First-principles data

Crystal & Space group & System & experiment & Functional & Remark & Result \\
\hline
tetragonal CdNaRbSe2 & I-4m2 & - & - & GGA-PBEsol & doubtful & low-frequency dielectric constant 13.3 \\
rhombohedral HgMg4S2Se3 & R3m & - & - & PET-OMAD-S (machine-learned potential) & - & min. optical phonon freq. at Γ (imag. as negative) 21.45 cm^-1 \\
CrB-type VB & Cmcm & -0.8% uniaxial strain along [010] & unstrained VB (Cmcm): volume 9.16 Å³/atom (295 K, diffraction) & PET-OMAD-S (machine-learned potential) & - & volume 8.8 Å^3/atom \\
Pt3Zn & P4/mmm & - & Pt3Zn (Pm-3m): volume 14.75 Å³/atom (diffraction) & GGA-PBEsol & - & volume 14.5 Å^3/atom \\
tetragonal potassium metaborate (KBO2) & I-42d & - & - & rSCAN & - & electron effective mass m* 0.49 m_0 \\
orthorhombic Al2InNP2 & Imm2 & (001) biaxial strain, ε = +3% & - & HSE & - & calculated minimum direct energy gap 1.774 eV \\
cadmoselite (cadmium(II) selenide) & - & (10-10) biaxial strain, ε = +0.5% & unstrained CdSe (P63mc): band gap 1.74 eV (300 K) & mBJ & - & calculated band gap E_g 1.93 eV \\
monoclinic Cs2PbSe4Zn2 & C2/m & lattice fixed to that of Cs2PbZn2S4 & - & r²SCAN & - & min. optical phonon freq. at Γ (imag. as negative) 50.16 cm^-1; mean electronic dielectric constant ε_∞ 6.103; orientationally averaged refractive index in the long-wavelength limit 2.470 \\
cubic Cd4Mo & Im-3m & - & - & r²SCAN & - & calculated band gap E_g 0.00 eV \\
hexagonal disodium diselenide (NaSe) & P6_3/mmc & - & - & r²SCAN & - & calculated band gap E_g 0.85 eV \\
rhombohedral CdPb4STe4 & R-3m & - & - & LDA & - & min. optical phonon freq. at Γ (imag. as negative) 33.25 cm^-1 \\
Heusler Ag2InLi & Fm-3m & - & volume 17.72 Å³/atom (diffraction) & HSE & - & volume 18.0 Å^3/atom \\
HfZrSe3Te & P3m1 & - & - & r2SCAN+rVV10 & - & volume 26.8 Å^3/atom \\
monoclinic BrIPdTe & P2_1/m & - & - & r2SCAN+D3(BJ) & doubtful: the cell and its end members may not have kept one structure & energy relative to the composition-weighted average of PdTeI2 and PdTeBr2 in their P21/m forms 2.099 meV per atom \\
hexagonal BaPt2Zn3 & P6/mmm & - & - & HSE & - & calculated band gap E_g 0.00 eV \\
CrMn2Pt & P4/mmm & - & - & r²SCAN & doubtful: it relaxed to a cell whose proportions differ from the given one's by over 8% & N(E) within ~0.2 eV of E_F 0.655 states/eV per atom; average band velocity magnitude at E_F 3.790 10⁵ m/s; spin polarisation near the Fermi level 14.36 %; maximum atom-resolved spin moment 4.028 μB \\